Simulation summary

Task: estimate the DFT-PBEsol result for anatase TiO₂ (I4₁/amd) (-1% isotropic strain within the (001) plane).
Answer: cell volume per atom 11 Å³/atom
In the lab, unstrained TiO2 (I41/amd) shows a volume of 11.37 Å³/atom (298 K, diffraction).

Q: What does DFT-PBEsol give for MgPb (Pmma)?
A: The cell volume per atom is 25 Å³/atom.

Task: estimate the DFT-PBEsol result for cubic K2SiF6 (Fm-3m) (+1.5% uniaxial strain along [111]).
Answer: cell volume per atom 15 Å³/atom
Experimentally, unstrained K2SiF6 (Fm-3m) has a volume of 14.95 Å³/atom (298 K, diffraction).

Task: estimate the DFT-PBE result for Ga1 Si1 (I-4m2).
Answer: cell volume per atom 17 Å³/atom

Q: What does WC give for Ca1 Co2 S4 (Fd-3m)?
A: The cell volume per atom is 18 Å³/atom.

Q: What does PET-OMat-S (machine-learned potential) give for K1 La1 O6 Ti2 (P4/mmm) (+1.5% uniaxial strain parallel to [100])?
A: The cell volume per atom is 12 Å³/atom.

Q: What does rSCAN give for As1 Li2 N1 Pb1 (P4/mmm)?
A: The cell volume per atom is 16 Å³/atom.

Q: What does PET-MAD-S 1.6 (machine-learned potential) give for Ba3 P2 S1 Zn1 (P4/mmm) (at 1 GPa)?
A: The cell volume per atom is 33 Å³/atom.

Task: estimate the DFT-PBEsol result for GaAlPAs (R3m) (+0.5% biaxial strain in the (11-20) plane).
Answer: cell volume per atom 22 Å³/atom

Task: estimate the PET-OMAD-S (machine-learned potential) result for MoSiC2 (P63mc) (at 5 GPa).
Answer: cell volume per atom 11 Å³/atom

Q: What does DFT-PBE give for Al2 As5 Ga2 In1 (Cm) (+2% uniaxial strain parallel to [010])?
A: The cell volume per atom is 25 Å³/atom.

Q: What does DFT-r2SCAN give for anatase-type ZrO₂?
A: The cell volume per atom is 14 Å³/atom.
When ZrO2 (P21/c) is measured, the volume is 11.70 Å³/atom (diffraction).

Q: What does DFT-PBE give for Cu1 O4 Se1 (Cmcm)?
A: The cell volume per atom is 13 Å³/atom.

Q: What does MACE-MPA-0 (machine-learned potential) give for C1 N2 Nb2 Ta1 (P3m1) (+1% isotropic strain within the (0001) plane)?
A: The cell volume per atom is 11 Å³/atom.

Task: estimate the PBE+D3(BJ) result for Mo1 Se8 Ta1 W2 (Pmm2) (+1% isotropic strain within the (010) plane).
Answer: cell volume per atom 20 Å³/atom

Task: estimate the PBE+D3(BJ) result for 3R-WS₂.
Answer: cell volume per atom 17 Å³/atom
As measured, it has a volume of 17.74 Å³/atom (diffraction).